First-principles data

Formula  Space group  Method  Volume [Å³ per atom]  lab value
KLaTe₂  Fd3̄m  DFT-PBE  39  KLaTe2 (R-3m): volume 38.36 Å³/atom (diffraction)
ZrAlB  Cmcm  DFT (r2SCAN)  14  -
K₂LiRh  Fm3̄m  DFT (r2SCAN)  29  -
NaLiBa₂H₆  Pmmn  DFT (r2SCAN)  17  -
YRhGe  Pnma  DFT (r2SCAN)  19  -
Rb3NiPd2F9  P4/mmm  r2SCAN+U  15  -
KAgCl₂ (potassium dichloroargentate)  P3̄m1  r2SCAN+rVV10  25  -
InOH  Pmn2₁  rev-vdW-DF2  15  -